{"formula": "La4Ni2Sn5", "sg": "#12", "xc": "r²SCAN", "states at the Fermi level per eV per atom of its element (La 5d)": 0.63, "states at the Fermi level per eV per atom of its element (La 4f)": 0.069, "states at the Fermi level per eV per atom of its element (Ni 3d)": 0.58, "states at the Fermi level per eV per atom of its element (Sn 5s)": 0.028, "states at the Fermi level per eV per atom of its element (Sn 5p)": 0.30}
{"formula": "AgMg2F5", "sg": "#63", "xc": "r²SCAN", "energy above hull [meV/atom]": 51, "cohesive energy [eV/atom]": 4.46, "density [g/cm³]": 4.22}
{"formula": "SnC5ONH4SCl", "sg": "#2", "xc": "HSE06", "calculated band gap [eV]": 3.33}
{"formula": "K4LiNp3O12", "sg": "#139", "xc": "r²SCAN+U", "calculated band gap with spin-orbit coupling [eV]": 1.08}
{"formula": "CaNiCuAs2", "sg": "#119", "xc": "r²SCAN", "formation energy [eV/atom]": -0.64}
{"formula": "MgF2", "sg": "Pa-3", "xc": "HSE06", "calculated band gap [eV]": 9.39, "measured": "MgF2 (P42/mnm): band gap 12.4 eV (reflectance)"}
{"formula": "Na4FeU3N8", "sg": "#12", "xc": "r²SCAN", "distance to the next valence band of its spin [eV]": 0.19}
{"formula": "Sr3ScHf2As6", "sg": "#12", "xc": "r²SCAN+rVV10", "states at the Fermi level [per eV per atom]": 0.22}
{"formula": "LiUHfS4", "sg": "#74", "xc": "r²SCAN", "formation energy [eV/atom]": -1.78}
{"formula": "Li3Y2AlS6", "sg": "#12", "xc": "r²SCAN", "energy above hull [meV/atom]": 67, "cohesive energy [eV/atom]": 4.70, "density [g/cm³]": 3.03}
{"formula": "Sr4MnTi3O12", "sg": "Im-3m", "xc": "r²SCAN+U", "formation energy [eV/atom]": -3.23}
{"formula": "CsCoO2", "sg": "Cmce", "xc": "r²SCAN+U", "magnetic moment [μB/atom]": 0.00}
{"formula": "Sr8As5S", "sg": "I-4", "xc": "r²SCAN+rVV10", "plasma frequency [eV]": 1.44, "rms Fermi velocity [×10⁵ m/s]": 2.04, "resistivity times mean free path [×10⁻¹⁶ Ω m²]": 52.5, "lowest plasma frequency [eV]": 1.43, "highest plasma frequency [eV]": 1.45, "resistivity times mean free path along best axis [×10⁻¹⁶ Ω m²]": 52.5}
{"formula": "La4ZnSe3", "sg": "#139", "xc": "r²SCAN+rVV10", "mean Bader charge (La) [e]": 1.48, "mean Bader charge (Zn) [e]": -1.49, "mean Bader charge (Se) [e]": -1.48}
{"formula": "(H3O)K2UO2(C2O4)2(HSeO3)·H2O", "sg": "#2", "xc": "r²SCAN+U", "volume [Å³/atom]": 13.1}
{"formula": "Hf6CoBi2", "sg": "P-62m", "xc": "r²SCAN", "shear modulus [GPa]": 66.4, "Young's modulus [GPa]": 169, "Poisson ratio": 0.27, "density [g/cm³]": 13.5, "hydrostatic bulk modulus [GPa]": 121, "universal anisotropy index": 0.20}
{"formula": "HfZrTiPd4As4", "sg": "#6", "xc": "r²SCAN", "nearest neighbours (Pd–As) [Å]": 2.48, "nearest neighbours (Ti–As) [Å]": 2.53, "nearest neighbours (Zr–As) [Å]": 2.74, "nearest neighbours (Hf–As) [Å]": 2.76}
{"formula": "FeCrN2", "sg": "I-42d", "xc": "HSE06", "calculated band gap [eV]": 0.00}
{"formula": "RbBiCrI6", "sg": "#5", "xc": "r²SCAN+U+rVV10", "volume [Å³/atom]": 44.1}
{"formula": "Sr2AgRhO5", "sg": "#63", "xc": "r²SCAN", "magnetic moment [μB/atom]": 0.00}
{"formula": "CsAuS2", "sg": "#127", "xc": "r²SCAN+rVV10", "energy above hull [meV/atom]": 0.0, "cohesive energy [eV/atom]": 3.40, "density [g/cm³]": 5.75, "formation energy with spin-orbit coupling [eV/atom]": -0.726}
{"formula": "Y2ZnGa2", "sg": "#12", "xc": "r²SCAN", "electrons per atom (filled shells, Y 4d)": 2.1, "band centre from the Fermi level (filled shells, Y 4d) [eV]": -1.83, "electrons per atom (filled shells, Zn 3d)": 9.9, "band centre from the Fermi level (filled shells, Zn 3d) [eV]": -7.40, "electrons per atom (filled shells, Ga 4s)": 1.2, "band centre from the Fermi level (filled shells, Ga 4s) [eV]": -6.44}
{"formula": "Sc2N", "sg": "#186", "xc": "r²SCAN", "remark": "metallic, and in good metals electrons carry most of the heat", "electronic thermal conductivity by Wiedemann Franz at 300 K [W/(m K)]": 18, "bulk over shear modulus": 1.96, "longitudinal sound speed [km/s]": 6.99, "transverse sound speed [km/s]": 3.85, "mean sound speed [km/s]": 4.29, "Debye temperature [K]": 507, "minimum lattice thermal conductivity [W/(m K)]": 1.3}
{"formula": "BaScIn2", "sg": "P4/mmm", "xc": "r²SCAN", "mean Bader basin volume (Ba) [Å³]": 29.4, "mean Bader basin volume (Sc) [Å³]": 14.3, "mean Bader basin volume (In) [Å³]": 36.8}
{"formula": "platinum monoboride (PtB)", "sg": "#166", "xc": "r²SCAN", "colour CIELAB (L*)": 73, "colour CIELAB (a*)": 1, "colour CIELAB (b*)": 4, "colour CIELAB (C*)": 4}
{"formula": "CaPtZnGe2", "sg": "I-4m2", "xc": "r²SCAN", "field gradient Vzz (Ca) [×10²¹ V/m²]": -0.11, "field gradient's asymmetry (Ca)": 0.00, "quadrupole coupling size (Ca) [MHz]": 0.106, "highest NQR line (Ca) [MHz]": 0.023, "field gradient Vzz (Zn) [×10²¹ V/m²]": -0.83, "field gradient's asymmetry (Zn)": 0.00}
{"formula": "Bi2MoO6", "sg": "Pbca", "xc": "r²SCAN", "energy above hull [meV/atom]": 56, "cohesive energy [eV/atom]": 4.72, "density [g/cm³]": 8.41, "formation energy with spin-orbit coupling [eV/atom]": -1.582, "measured": "Bi2MoO6 (γ, Pca21): density 8.25 g/cm³ (X-ray density, X-ray diffraction)"}
{"formula": "LaSn2Sb", "sg": "#123", "case": "119Sn Mössbauer spectrum", "xc": "r²SCAN+rVV10", "isomer shift against CaSnO3 or SnO2 (Sn) [mm/s]": 2.56, "quadrupole splitting (Sn) [mm/s]": -1.33, "field gradient Vzz (Sn) [×10²¹ V/m²]": 15.8, "field gradient's asymmetry (Sn)": 0.30}
{"formula": "LiSr2CuN2", "sg": "#136", "xc": "r²SCAN shifted to the HSE06 gap", "refractive index at 589 nm (across c)": 2.80, "refractive index at 589 nm (along c)": 2.84}
{"formula": "Ti2FeCo", "sg": "#225", "xc": "r²SCAN", "shear modulus [GPa]": 88.5, "Young's modulus [GPa]": 222, "Poisson ratio": 0.25, "density [g/cm³]": 6.60, "hydrostatic bulk modulus [GPa]": 150, "universal anisotropy index": 0.05}
{"formula": "ZrRh2IrB", "sg": "#123", "xc": "r²SCAN", "volume [Å³/atom]": 14.0}
{"formula": "Sr3B2N4", "sg": "Pm-3m", "xc": "r²SCAN", "electron density of states mass [m_e]": 0.40, "effective density of conduction states at 300 K [per cm³]": 6.3e+18, "distance to the next conduction band [eV]": 1.00, "hole mass [m_e]": 1.0, "hole density of states mass [m_e]": 2.0, "effective density of valence states at 300 K [per cm³]": 6.9e+19}